Computed values

1. Nb4HfSe7Te3 (P3m1, #156): r2SCAN+rVV10 volume 24.2 Å³ per atom
2. L12 Ni3Si, -2% (110) biaxial strain: r2SCAN volume 10.1 Å³ per atom
3. Co4Pd3Pt (I4/mmm, #139): PBEsol volume 12.7 Å³ per atom
4. AlGaB2As4 (P1, #1): HSE06 volume 18.1 Å³ per atom
5. Ga3AgFe2 (P4/mmm, #123): HSE06 (remark: doubtful: it relaxed to a cell whose proportions differ from the given one's by over 8%) volume 15.0 Å³ per atom
6. BiHg2SbO6 (R-3, #148): PET-OMat-S (machine-learned potential) volume 14.6 Å³ per atom
7. Co4Ir3 (Imm2, #44): PBEsol (remark: not the ground state) volume 12.0 Å³ per atom
8. Sn5In2 (R-3m, #166): r2SCAN volume 27.3 Å³ per atom
9. AlPt7 (Fm-3m, #225), under an applied pressure of 6 GPa: PET-OMAD-S (machine-learned potential) volume 14.4 Å³ per atom
10. Sn4SrBa (P2/m, #10): SevenNet-0 (machine-learned potential) volume 34.9 Å³ per atom
11. cubic CaSiO3 perovskite (Pm-3m, #221), -3% [001] uniaxial strain: rigid-ion Morse (force field) volume 9.6 Å³ per atom; vs observed: unstrained CaSiO3 (P-1): volume = 13.23 Å³/atom (diffraction)
12. Ga3AlAu2Cu2Ta16 (I422, #97), under an applied pressure of 3 GPa: PBEsol volume 16.5 Å³ per atom